## KNaSe [P4/nmm]
PET-MAD-S 1.6+D3(BJ) (machine-learned potential) results
compression modulus: 22 GPa

## Sb2SeTe2, atomically thin sheet, +2.4% in-plane biaxial strain
r²SCAN+D3(BJ) results
calculated min. direct gap: 0.928 eV

## tetragonal MoIrO6 [P4/mmm, no. 123], under an applied pressure of 5 GPa
DFT (PBE) results
V/N: 13 Å^3/atom

## Mo3Cr3Si2 [R32], +3% uniaxial strain along [0001]
r2SCAN meta-GGA results
average DOS within approximately ±0.2 eV of the Fermi level: 0.597 states/eV per atom
total energy per atom referenced to zero strain: 12.04 meV per atom
uniaxial stress σ (positive in tension): 9.726 GPa

## spinel Sn3N4 [Fd-3m]
DFT-LDA results
effective mass of electrons: 0.12 m0

## cubic Ta3NbFe2C [Fd-3m, no. 227]
DFT (PBE) results
largest local magnetic moment (spin contribution): 1.620 Bohr magnetons

## tetragonal ordered InAs0.5P0.5 [P-4m2, no. 115], +2.4% isotropic strain within the (001) plane
DFT (PBEsol) results
remark: without LO-TO splitting
highest-frequency Γ mode without LO–TO splitting: 288 cm^-1

## InSb-I
DFT (PBEsol) results
hardness (Vickers, empirical estimate): 3.164 GPa
longitudinal wave speed c_L in a polycrystal: 3.537 km s⁻¹
transverse acoustic velocity v_T in polycrystalline form: 1.915 km s⁻¹
Θ_D (elastic): 195.7 K
measured: microindentation hardness = 225 kgf/mm² (zinc blende, 20 g load, PMT-3 microhardness tester), longitudinal speed of sound = 3.59 km/s (293 K), transverse speed of sound = 1.91 km/s (293 K), Debye temperature = 200 K (zincblende, from elastic constants)

## trigonal Zn6S5Se [P3m1, no. 156]
r²SCAN0 results
calculated min. direct gap: 3.627 eV

## orthorhombic IrNi2Au [Pmmm, no. 47], under an applied pressure of 4.5 GPa
DFT (PBE) results
cell length a: 2.722 angstrom
unit-cell parameter b: 3.535 angstrom
unit cell dimension c: 5.538 angstrom
ρ: 15.79 g cm⁻³
average nearest-neighbour interatomic distance: 2.567 angstrom
d_min(Ir–first shell): 2.559 angstrom

## tetragonal CrMnSe2 [P4/mmm, no. 123]
SevenNet-l3i5 (machine-learned potential) results
shear modulus (VRH average): 25.28 GPa
VRH Young's modulus: 63.16 GPa
c11: 77.05 GPa
c12: 38.97 GPa
c13: 14.75 GPa
c33: 87.47 GPa

## trigonal NbAlN2 [P-3m1, no. 164], -2.4% isotropic strain within the (0001) plane
DFT-LDA results
average DOS within approximately ±0.2 eV of the Fermi level: 0.219 states/eV per atom
total energy per atom referenced to zero strain: 24.46 meV per atom
mean biaxial stress (tension positive): -18.10 GPa

## monoclinic HfO2, ε = +3% along [100], all other strain components zero
DFT (PBE) results
total energy per atom referenced to zero strain: 10.66 meV per atom
uniaxial stress σ (positive in tension): 9.835 GPa

## tetragonal SnF2 [P42/mnm, no. 136]
PET-OMAD-S (machine-learned potential) results
ΔE (vs. P41212 phase): 91.39 meV per atom

## rhombohedral ScBN2 [R-3m, no. 166]
DFT-LDA results
average DOS within approximately ±0.2 eV of the Fermi level: 0.024 states/eV per atom

## trigonal In5GaN6 [P31m, no. 157], uniaxial [1-100] strain of +1%
DFT-LDA results
total energy per atom referenced to zero strain: 0.729 meV per atom
uniaxial stress σ (positive in tension): 1.729 GPa

## hexagonal CuAl3 [P63/mmc, no. 194], lattice parameters set to IrAl3 values
DFT (PBE) results
average nearest-neighbour interatomic distance: 2.508 angstrom
average of the 11 shortest interatomic distances from the Cu site: 2.681 angstrom

## L12 Ni3Fe [Pm-3m], +3% biaxial strain in the (001) plane
DFT (PBEsol) results
calculated band gap E_g: 0.0 eV

## orthorhombic Ca2ScNbO6 [Pmm2, no. 25]
DFT-LDA results
remark: doubtful
effective mass of electrons: 0.94 m0

## cubic Sr2CrHfO6 [Fm-3m, no. 225]
SevenNet-0 (machine-learned potential) results
c11: -24.79 GPa
c12: 237.6 GPa
c44: 65.89 GPa

## TaIrO4 [Pmn21]
r2SCAN meta-GGA results
average DOS within approximately ±0.4 eV of the Fermi level: 0.326 states/eV per atom

## orthorhombic ordered SrHf0.5Ti0.5O3 [Amm2, no. 38], ε_biax = +2% in the (001) plane, all other strains zero
DFT (PBEsol) results
average nearest-neighbour interatomic distance: 2.083 angstrom
d_min(Ti–first shell): 1.859 angstrom
distance from titanium to the furthest atom in its first coordination sphere: 1.957 angstrom

## orthorhombic Hf2CSi [Imm2, no. 44]
WC results
V/N: 14 Å^3/atom

## CsCl-type NiMn, uniaxial [111] strain of -1.5%
DFT-LDA results
V/N: 11 Å^3/atom
measured: unstrained NiMn (Pm-3m): volume = 13.23 Å³/atom (diffraction)

## pyrochlore Lu2Ti2O7 [Fd-3m, no. 227]
MACE-MPA-0 (machine-learned potential) results
compression modulus: 197 GPa

## V10Fe2CdSn3 [Pmmm]
DFT (PBE) results
formation energy from the elements: 0.0 eV atom⁻¹

## orthorhombic Ti2W5 [Fmmm, no. 69], uniaxial [100] strain of -1%
BLYP results
average DOS within approximately ±0.2 eV of the Fermi level: 0.901 states/eV per atom
total energy per atom referenced to zero strain: 1.505 meV per atom
uniaxial stress σ (positive in tension): -2.821 GPa

## tetragonal Ni5Zn2Al3 [P4/mmm, no. 123]
DFT (PBE) results
cell length a: 2.864 angstrom
unit cell dimension c: 14.77 angstrom
ρ: 6.925 g cm⁻³
average nearest-neighbour interatomic distance: 2.493 angstrom
d_min(Zn–first shell): 2.512 angstrom
distance from zinc to the furthest atom in its first coordination sphere: 2.972 angstrom

## orthorhombic Ga2AlAsSb2 [Imm2, no. 44], -1% isotropic strain within the (001) plane
MS2 results
V/N: 26 Å^3/atom

## simple cubic As
SCAN results
V/N: 20 Å^3/atom
measured: As (R-3m): volume = 21.53 Å³/atom (diffraction)

## tetragonal Sr3HfRuO7 [I4mm, no. 107], -0.8% isotropic strain within the (001) plane
DFT (PBE) results
relative change in the (001) interplanar spacing: 0.546 %

## monoclinic ordered W0.75Mo0.25S0.5Se1.5 [Pm, no. 6]
PBE+D3(BJ) results
formation energy from the elements: -0.7 eV atom⁻¹